MgO in F-43m, (110) surface, 21.2 Å film / PBE / calculated smallest direct gap: 3.094 eV [lab value: bulk MgO (Fm-3m): band gap 7.8 eV (direct)]
In$_2$AlAs$_3$(100) surface in I-4m2, 6.3 Å thin film / HSEsol / calculated smallest direct gap: 1.397 eV
titania (TiO$_2$) in Pnma, (010) slab, 9.4 Å thin film / HSE06 / calculated smallest direct gap: 4.548 eV [lab value: bulk TiO2 (anatase, I41/amd): smallest direct gap 3.5 eV]
monteponite (cadmium(II) oxide), (001) slab, 14.1 Å thin film / r2SCAN+D3(BJ) / calculated smallest direct gap: 1.546 eV [lab value: bulk CdO (Fm-3m): smallest direct gap 2.2 eV]
CdI2-type germanium diiodide, free-standing 2D crystal, 1L nanosheet / LDA / calculated smallest direct gap: 2.432 eV [lab value: bulk GeI2 (P-3m1): band gap 2.59 eV (optical measurement)]
hexagonal lanthana(0001) surface, 12.1 Å thin film / PBE / calculated smallest direct gap: 4.142 eV [lab value: La2O3 (C-form, Ia-3): optical gap 5.6 eV (film, onset of strong absorption, UV absorption edge)]
In$_2$AlSb$_3$(100) surface in I-4m2, 4.6 Å thin film / HSE06@PBE / calculated smallest direct gap: 1.614 eV
magnesium indium selenide (MgIn$_2$Se$_4$) in R-3m, free-standing 2D crystal, 1L nanosheet / r2SCAN / calculated smallest direct gap: 1.279 eV
ordered Ga$_{0.25}$Al$_{0.75}$As in Cm / HSE06@PBE / calculated smallest direct gap: 1.843 eV [lab value: Ga0.25Al0.75As (alloy, F-43m): smallest direct gap 2.42 eV (300 K, Schottky barrier photoresponse)]
W2SeTe3 in C2/m / LDA / calculated smallest direct gap: 1.006 eV
corundum-type indium(III) oxide(0001) surface, 4.9 Å thin film / HSE06@PBE / calculated smallest direct gap: 2.688 eV [lab value: bulk In2O3 (Ia-3): band gap 2.6 eV]
HgSnN$_2$(11-20) surface in R3m, 3.6 Å thin film / PBE / calculated smallest direct gap: 1.252 eV
r-BN in R3m, sheet, 3 layers / non-SCC DFTB+LJ (tight binding) / calculated smallest direct gap: 3.935 eV [lab value: BN (hexagonal (layered), P63/mmc): smallest direct gap 6.42 eV (film, 300 K, photocurrent excitation spectroscopy)]
cesium hexaiodostannate double perovskite / PBE0@PBE / calculated smallest direct gap: 1.696 eV
Mg2STe in P3m1 / HSE06 / calculated smallest direct gap: 2.456 eV
BaAsBr in Cc / HSE06 / calculated smallest direct gap: 0.812 eV